Computed values

When chromium(II) bromide (CrBr2) [C2/m] (P = 6 GPa) is calculated with PBEsol0 (remark: not the ground state), the max. atomic spin moment m_s is 3.777 μ_B. When Ga2AlN3 [C2/c] is calculated with GGA-PBEsol, the harmonic average of the effective mass of holes over crystal directions is 0.634 m_0. We ran LDA on Mg2SnSiN4 [I-4] (ε = +1.5% along [100], all other strain components zero) and found that its average nearest-neighbor distance ⟨d_NN⟩ is 1.880 Å, its minimum first-shell coordination distance d_min of Mg is 2.067 Å and its longest Mg bond length in the first coordination shell is 2.112 Å. When aluminum arsenide (AlAs) [Cmcm] is calculated with GGA-PBEsol, the volume per atom is 18.1 Å3/atom. In experiments on AlAs (F-43m), the volume is 22.67 Å³/atom (diffraction).